Calculated properties

vdW-DF3-opt2 gives neutral antisite indium on the hafnium sublattice (In_Hf) (13-fold site) in hexagonal intermetallic Hf6PdIn2 [No. 189] (27-atom cell, from the pure elements) (remark: doubtful: it includes the strain energy of another functional's geometry) an E_form of 0.31 eV.

r²SCAN predicts that rhombohedral rubidium lithium bismuth chloride RbLi2BiCl6 [No. 148] has a minimum optical phonon frequency ω_min at the Γ point (imaginary modes negative) of 45.60 cm-1.

MACE-MPA-0 (machine-learned potential) gives the neutral rhodium vacancy (V_Rh) in monoclinic intermetallic RhCu2Zn5 [No. 12] (32-atom cell, from the pure elements) an E_form of 1.54 eV.

r2SCAN+rVV10+SOC gives neutral antisite molybdenum on the niobium sublattice (Mo_Nb) in orthorhombic intermetallic NbMo5PtAg [No. 25] (32-atom cell, from the pure elements) (remark: doubtful: it includes the strain energy of another functional's geometry) an E_form of 0.45 eV.

r²SCAN predicts that a neutral hydrogen interstitial defect (H_i) in rutile-type zirconia (24-atom cell) has a largest atomic shift in the host crystal of 0.342 Å.

r²SCAN gives tetragonal silver metaborate(110) [No. 122] (11.5 Å film) an electron affinity (EA) of 4.02 eV.

r²SCAN gives monoclinic intermetallic La6Zn17GaIn6 [No. 5] a lattice parameter a of 13.91 Å, a unit-cell edge length b of 10.83 Å and a lattice constant c of 8.816 Å.

HSE predicts that a neutral indium interstitial (In_i) in rhombohedral indium(I) sulfide [No. 166] (24-atom cell, In-rich) (remark: doubtful: it includes the strain energy of another functional's geometry) has an E_form of 1.07 eV.

DFT-LDA predicts that the neutral bismuth vacancy (V_Bi) in monoclinic calcium ruthenium bismuth oxide CaRuBi2O8 [No. 10] (24-atom cell, from the pure elements) (remark: doubtful: it includes the strain energy of another functional's geometry) has an E_form of 6.36 eV.

HSE06+D3 gives InAl2Se3 [C2/m] an electron band mass of 0.33 m_0.

HSE predicts that a neutral O interstitial in Zn3Se2Te [P3m1] (48-atom cell) has a calculated largest energy gap near the Fermi level of 1.588 eV and a calculated HOMO-LUMO energy gap ΔEHL of 1.588 eV.

HSE gives neutral antisite aluminum on the copper sublattice (Al_Cu) in tetragonal intermetallic CrCuAl [No. 129] (24-atom cell) a density of states within about 0.4 eV of the Fermi energy of 0.315 states/eV per atom.

r2SCAN+rVV10 gives a two-dimensional crystal of orthorhombic chromium gallium selenide CrGaSe3 [No. 36] (1 layer) an ionization energy of 5.92 eV.

GGA-PBEsol predicts that hexagonal intermetallic Pd2AuZn6(10-10) [No. 189] (6.4 Å film) has a γ_surf of 1.33 J/m2.

HSE06+D3(BJ) gives the neutral selenium vacancy (V_Se) (site 3 of 7) in monoclinic ordered HfS0.25Se1.75 [No. 6] (24-atom cell, from the pure elements) (remark: doubtful: it includes the strain energy of another functional's geometry) an E_form of 4.65 eV.

GGA-PBEsol gives Ir3ZnGa2 [P4/mmm] a V/N of 13.6 Å3/atom.

r2SCAN+SOC predicts that orthorhombic yttrium silicide Y3Si [No. 62] has a density of states within about 0.4 eV of the Fermi energy of 1.096 states/eV per atom.

r2SCAN+SOC gives the neutral copper vacancy (V_Cu) (6-fold site) in cubic intermetallic LaCu5 [No. 216] (24-atom cell, La-rich) (remark: doubtful: it includes the strain energy of another functional's geometry) an E_form of 0.49 eV.

GGA-PBEsol predicts that a thin (100)-oriented layer of intermetallic FePt2Ni8 (about 12 Å thick (on the ordered crystal's own axes)) has a workfunction of 5.01 eV.

r²SCAN predicts that LiNb3O8 [P1] has a calculated largest energy gap near the Fermi level of 2.771 eV and a calculated HOMO-LUMO energy gap ΔEHL of 2.771 eV. Experimentally, LiNb3O8 (P21/c) has a band gap of 3.76 eV (powder, diffuse reflectance).

HSE gives P substituting for S (next to 1 Ba and 5 Sr) in BaSr3S4 [Cmmm] (1 in 16) a lattice parameter a of 8.706 Å, a unit-cell edge length b of 12.27 Å, a lattice constant c of 4.347 Å, an average nearest-neighbor distance at the 6-coordinate dopant site of 3.116 Å and a volumetric strain based on volume per atom of 0.569 %.

r²SCAN gives tetragonal intermetallic TaCu2Zn3 [No. 123] a density of states within about 0.4 eV of the Fermi energy of 0.319 states/eV per atom.

r2SCAN+D3(BJ) gives a two-dimensional crystal of monoclinic zirconium titanium sulfide Zr2TiS6 [No. 12] (2 layers) an energy of cleavage of 0.38 J/m2.

DFT-LDA predicts that oxygen-site selenium (Se_O) in orthorhombic hafnium oxide Hf2O [No. 58] (1 in 8) (remark: doubtful: it includes the strain energy of another functional's geometry) has a substitution energy of 6.12 eV.